nickel monoaluminide (NiAl) (space group #156) / DFT (PBEsol) / V/N: 12.5 A^3/atom; vs measured: NiAl (Pm-3m): volume = 11.96 Å³/atom (diffraction)
magnesium aluminum boride MgAl2B6 (space group #191) / HSE12s+SOC / V/N: 8.6 A^3/atom